DFT results

1. Mg2ScAl3O8 in Cm: DFT (PBEsol) volume 9 Å³ per atom
2. Ge2Si in Fm-3m: HSE06 hybrid DFT (remark: doubtful: it relaxed to a cell whose proportions differ from the given one's by over 8%) volume 19 Å³ per atom
3. AgPbSb in F-43m: r2SCAN meta-GGA volume 28 Å³ per atom
4. MgZnO2 in C2/m, -3% uniaxial deformation along [010]: MACE-MPA-0+D3(BJ) (machine-learned potential) volume 10 Å³ per atom
5. AlB3N3As in R3m: HSE06 hybrid DFT volume 9 Å³ per atom
6. ZrPtGe in F-43m, -4.5% (001) biaxial strain: PET-OMat-S (machine-learned potential) volume 19 Å³ per atom; vs measured: unstrained ZrPtGe (Pnma): volume 16.91 Å³/atom (295 K, diffraction)
7. LaSrMg4 in F-43m: r2SCAN meta-GGA volume 30 Å³ per atom
8. SnSi3 in Cmcm: DFT-LDA volume 22 Å³ per atom